orthorhombic Ni-Pd compound Ni3Pd (space group Cmmm), P = 8 GPa; PET-OMat-S (machine-learned potential); atomic volume: 12 Å³/atom
cubic Pt-Zn-Al compound PtZnAl (space group F-43m); PBE; formation energy: -0.6 eV atom⁻¹
Ta2NbVO10 (space group Pm), +2% biaxial strain in the (100) plane; r2SCAN; distance from vanadium to the furthest atom in its first coordination sphere: 2.098 Å; lattice strain perpendicular to the (100) planes: -1.137 %
half-Heusler FeNbSb; PBE; calculated band-gap energy: 0.5 eV; vs experiment: band gap 0.41 eV (room-temperature FTIR reflectance)
tetragonal MnEu2Ge2O7 (space group P-421m); PBE+U; magnetization M: 1.6 μB/atom
tetragonal lanthanum bismuth aluminum oxide La2BiAlO6 (space group I4/m); PBEsol; formation energy: -2.7 eV atom⁻¹
Bi2OSe2 (space group P4/nmm); vdW-DF-cx; calculated smallest valence-to-conduction band gap at the same k-point: 0.911 eV
cubic potassium hafnium fluoride K2HfF6 (space group Fm-3m); r2SCAN (remark: doubtful); calculated smallest valence-to-conduction band gap at the same k-point: 8.151 eV
orthorhombic Ti-W compound Ti2W5 (space group Fmmm), [100] axis strained uniaxially by +2%; EAM (force field); elastic strain energy: 5.636 meV atom⁻¹; uniaxial stress σ (positive in tension): 5.468 GPa
trigonal gallium aluminum indium nitride GaAlInN3 (space group P3m1); PET-MAD-S 1.6 (machine-learned potential); incompressibility: 238 GPa
hexagonal CSiO4 (space group P63); SevenNet-0 (machine-learned potential); lowest q = 0 optical phonon frequency ν_opt (minus sign if imaginary): -102.0 cm^-1
TaTiPd2Si4 (space group Pm), at 10 GPa; LDA; calculated band-gap energy: 0.0 eV
trigonal InB2N2P (space group P3m1); PBEsol (remark: doubtful: the cell is unstable against strain in DFT); single-crystal elastic constant C11: 95.34 GPa; single-crystal elastic constant C12: 275.4 GPa; single-crystal elastic constant C13: 101.3 GPa; single-crystal elastic constant C33: 447.2 GPa; single-crystal elastic constant C44: 74.46 GPa
antiperovskite GaCo3N; WC; average DOS within approximately ±0.2 eV of the Fermi level: 0.665 states/eV per atom; spin polarization near the Fermi level: -21.62 %; maximum site-projected spin moment: 0.797 μB
tetragonal Pb2CGe (space group P-4m2); r2SCAN; formation energy: 1.0 eV atom⁻¹
Al5P3As2 (space group R3m); PBE; a: 3.956 Å; lattice parameter c: 48.46 Å; D_calc: 2.865 g/cm³; average distance from each atom to its closest neighbor: 2.406 Å; minimum first-shell distance around As: 2.445 Å; distance from arsenic to the furthest atom in its first coordination sphere: 2.475 Å